DFT results

With the RPA on a reaction (on r²SCAN's orbitals), we obtain for Mn5Si3-type Y5Si3 (reaction: uptake_S) an energy released on reaction with solid S (RPA) of 4.17 eV per S atom.
With r2SCAN, we obtain for the (130) surface of Na2MnSe2 (Ibam) a surface energy γ of 0.37 J/m^2.
With r2SCAN, we obtain for In2S5 (P21/c, #14) a formation enthalpy of -0.40 eV/atom.
With r²SCAN+rVV10, we obtain for the (102) surface of In4As3S (I-42m, #121) a workfunction of 4.06 eV.
Calculations on the (211) surface of Gd4As3 (I-43d, #220) with r2SCAN (remark: on the second side of (211), next to Gd) yield a kinetic barrier to dissociation of surface-bound H2 with the r2SCAN meta-GGA of 0.26 eV, an energy barrier for dissociating gaseous H2 on the surface (r²SCAN) of 0.076 eV, a H2 dissociated-state energy with the fragments next to each other (r2SCAN meta-GGA) of -1.57 eV and a r2SCAN TS energy for H2 dissociation relative to the gas-phase molecule and clean surface of 0.08 eV.
With r2SCAN, we obtain for RhPt2 (Immm, #71) an elastic shear modulus of 99 GPa and a Young's modulus of 263 GPa.
Calculations on the (110) surface of Be8Sn7CAs12P4 (P1, #1) with r2SCAN (remark: may be polar) yield a surface energy γ of 0.78 J/m^2.
With r2SCAN, we obtain for Li4Cu3Mn3Sn2O16 (Cm, #8) a volume per atom of 10.0 Å^3/atom.
Calculations on TlZnAsO4 (P21) with HSE06 yield a calculated energy gap of 4.61 eV.
Calculations on tetragonal spinel LiZnNbO4 with r2SCAN yield a formation enthalpy of -2.47 eV/atom.
With HSE06, we obtain for V_O^× in MgZn2O3 (Imm2, #44) a change in net magnetic moment per vacancy of 0.00 μB.
With r2SCAN, we obtain for the (010) surface of Mn5Fe (Cmmm, #65) a DFT-r2SCAN adsorption energy of atomic hydrogen of -0.67 eV, a DFT-r2SCAN adsorption energy of atomic nitrogen of -1.83 eV and a r²SCAN adsorption energy difference ΔE_H* − ΔE_N* of 1.15 eV.
Calculations on Cd8Si8Sb15Te (C2, #5) with HSEsol (remark: the magnetic order is undecided) yield a largest atomic magnetic moment of 0.13 μB and a volume magnetization μ0M of 0.01 T.
Calculations on Zn2GeO4 (R-3, #148) with r2SCAN yield an elastic shear modulus of 30 GPa and a Young's modulus of 83 GPa.
With r2SCAN, we obtain for Hf3Ni4Ge2Si2 (Immm) a volume per atom of 14.3 Å^3/atom.
With r2SCAN, we obtain for Li2FePd3 (Cmmm, #65) a net magnetic moment μ of 0.67 Bohr magnetons per atom.
With r²SCAN+U, we obtain for Na2CeMnO4 (P2/m, #10) a calculated energy gap of 1.35 eV.
Calculations on the (11-2) surface of Y5W2O12 (C2/m, #12) with r²SCAN+U yield an E_ads(NH3) on a metal or metalloid ion of -1.14 eV.
Calculations on Ti2InC (P63/mmc, #194) with r²SCAN+rVV10 yield a formation enthalpy of -0.81 eV/atom.
Calculations on the (221) surface of Fe4Ni3 (P-1, #2) (slab: large) with RPBE yield an Ead of H using RPBE of -0.545 eV.
Calculations on ThCu2As2 (Pnma) with r2SCAN yield a net magnetic moment μ of 0.00 Bohr magnetons per atom.
With r2SCAN, we obtain for Sc4Pt3Ga (Im-3m, #229) a net magnetic moment μ of 0.00 Bohr magnetons per atom.
With TASK, we obtain for LiCuTa2O6 (R3, #146) a calculated energy difference ΔEg between the smallest direct and fundamental band gaps in TASK of 0.00 eV.
Calculations on YSc2N3 (C2/m, #12) with r2SCAN yield a formation enthalpy of -2.05 eV/atom.
Calculations on FeCr2Te4 (C2/m, #12) with r2SCAN yield a bulk modulus B of 47 GPa.
With r2SCAN, we obtain for the (110) surface of HfPtZn2 (Cmcm, #63) a workfunction of 3.76 eV.
With PBEsol, we obtain for the (013) surface of HfPtGe (Pnma, #62) a workfunction of 4.43 eV.
Calculations on the (011) surface of NaHgGe (P21/c) with r2SCAN yield a workfunction of 2.99 eV.
Calculations on CdSiAsP (I212121, #24) with r2SCAN yield an electronic contribution to the dielectric constant from r2SCAN of 10.41.
Calculations on orthorhombic Y2Mo3O12 (Pbcn, #60) with r²SCAN+U yield a volume per atom of 20.9 Å^3/atom. As measured, Y2Mo3O12 (P-421m) has a volume of 16.54 Å³/atom (293 K, diffraction).
With r²SCAN+rVV10, we obtain for In2BiP (I-42d, #122) a density of 6.29 g/cm³, a decomposition energy (negative if stable) of 37 meV/atom, a cohesive energy (E_coh) of 3.01 eV/atom and a Fermi-level density of states of 0.00 per eV per atom.
With r2SCAN, we obtain for G-phase Zr6Co7Al16 a volume per atom of 14.9 Å^3/atom.